Computed values

We ran DFT (r2SCAN) on GeSn5N8 (I-4) and found that its mean electron mass is 0.12 m_e.

In experiments on HfV2 (Fd-3m), the density is 9.3 g/cm³ (Laves C15) and a = 7.388 Å (polycrystal, powder X-ray diffraction). When C15 HfV2 (Fd-3m) is calculated with DFT (PBE), the density is 9.452 g/cm³, the mean distance to the nearest neighbour is 2.741 Å, the lattice constant a is 7.331 Å and the mean distance from the Hf site to its 16 nearest neighbours is 3.073 Å.

We ran DFT (PBE) on a two-dimensional crystal of SnMoS4 (remark: doubtful: the gap is so narrow that the bands may be inverted) and found that its hole mass (harmonic mean over directions) is 0.544 m_e.

When Sn3SeO6 (P-1) (+0.8% (001) biaxial strain) is calculated with DFT (LDA), the mean electron mass is 0.63 m_e.

We ran DFT (PBEsol) on beta-Ge3N4 (P63/m) (+1.5% uniaxial strain along [1-100]) and found that its energy relative to the unstrained cell is 1.798 meV/atom and its uniaxial stress, positive in tension is 3.196 GPa.

When MgCdTe2 (R3m) is calculated with r2SCAN+D3(BJ), the volume is 33.7 Å³/atom.

Measurements on unstrained Pd (Fm-3m) find a volume of 14.71 Å³/atom (diffraction). When dhcp Pd (+1% (0001) biaxial strain) is calculated with MEAM (force field), the volume is 14.9 Å³/atom.

When SeF4 (P212121) is calculated with PBE+D3(BJ), the hole mass (harmonic mean over directions) is 1.442 m_e.

We ran PET-OMat-S (machine-learned potential) on Nb3V2CN4 (R-3m) and found that its lowest optical phonon at the zone centre (negative if imaginary) is 81.17 cm⁻¹.

We ran HSE06@PBE on a two-dimensional crystal of CdI2 (in-plane strain: +3%, biaxial) and found that its electron affinity is 3.55 eV.

When CuFe7C2 (P4/mmm) (-1.5% (001) biaxial strain) is calculated with DFT (LDA), the volume is 9.7 Å³/atom.

When AlWN2 (R-3m) is calculated with DFT (PBEsol), the density is 10.93 g/cm³, the mean distance to the nearest neighbour is 2.045 Å, the lattice constant a is 2.827 Å, the lattice constant c is 15.72 Å and the mean distance from the W site to its 6 nearest neighbours is 2.202 Å.

We ran DFT (LDA) on Ag5CuBi2 (Pmm2) (keeping the Ag5CuSn2 lattice) and found that its calculated band gap is 0.00 eV.

We ran DFT (PBE) on HfZrO4 (P-4m2) (remark: doubtful: it includes the strain energy of another functional's geometry) and found that its energy of formation is -3.40 eV/atom.

We ran GFN1-xTB (tight binding) on B2NP (Cm) (-1.5% (001) biaxial strain) and found that its volume is 8.7 Å³/atom.

When TiVO4 (Pmmm) (-1.5% (001) biaxial strain) is calculated with DFT (r2SCAN), the net moment is 0.17 μB/atom.

Experiment gives Ni3Mn (Pm-3m) a saturation moment per atom of 1.02 μB (atomically ordered). When L12 Ni3Mn (Pm-3m) is calculated with DFT (r2SCAN), the net moment is 1.39 μB/atom.

We ran DFT (PBEsol) on Ba3ZrSn2O9 (P4/mmm) and found that its calculated band gap is 1.47 eV.

We ran PET-OMAD-S (machine-learned potential) on monoclinic NaOH (-1.5% [010] uniaxial strain) and found that its lowest optical phonon at the zone centre (negative if imaginary) is -328.6 cm⁻¹.

We ran DFT (PBE) on TiSi2O6 (C2) and found that its density is 2.399 g/cm³, its mean distance to the nearest neighbour is 1.653 Å, its lattice constant a is 9.481 Å, its lattice constant b is 5.058 Å, its lattice constant c is 5.776 Å and its β of the conventional cell is 91.19 °.

When a two-dimensional crystal of Sb2SeTe2 is calculated with DFT (PBEsol), the hole mass (harmonic mean over directions) is 0.288 m_e.

We ran hybrid DFT (HSE06) on BaCaRu2O6 (I-42m) and found that its net moment is 0.40 μB/atom.

We ran DFT (PBE) on CoAl (P213) (+1.5% (111) biaxial strain) and found that its density of states within about 0.2 eV of the Fermi level is 0.799 states/eV per atom.

We ran PBE+U on Mg2VMn2O8 (Pmn21) and found that its net moment is 0.54 μB/atom.